Calculated properties

crystal & space group & system & theory & remark & result & experiment \\
\hline
WN & P6₃mc, no. 186 & from an initial WZ structure & r2SCAN & - & density of states within about 0.2 eV of the Fermi energy 0.645 states/eV per atom; average electron speed at the Fermi level 4.123 10⁵ m/s & - \\
CdGePb₂O₄ & I4mm, no. 107 & - & LDA & doubtful: it includes the strain energy of another functional's geometry & ΔH_f -1.19 eV atom⁻¹ & - \\
RuFeBr₆ & - & 2D sheet, in-plane ε_xx = ε_yy = -1.6% & HSE06 & doubtful & magnetic moment per atom 0.50 μB per atom & - \\
Ta2W3CN4 & Amm2 & +1% uniaxial strain along [001] & r2SCAN & - & density of states within about 0.2 eV of the Fermi energy 0.325 states/eV per atom & - \\
KCu₄O₃ & P4/mmm, no. 123 & - & PBEsol & without LO-TO splitting & highest optical phonon frequency at Γ 442 cm⁻¹ & - \\
H₂S & P4₂nm, no. 102 & - & rev-vdW-DF2 & - & volume per atom 14.2 Å3/atom & H2S (P42): volume 15.50 Å³/atom (diffraction) \\
MgGeO₂ & P4mm, no. 99 & at p = 1.5 GPa & GLLB-SC & - & calculated bandgap 2.85 eV & - \\
LiLaW2O8 & I-4 & - & mBJ & - & calculated smallest direct gap 4.912 eV & - \\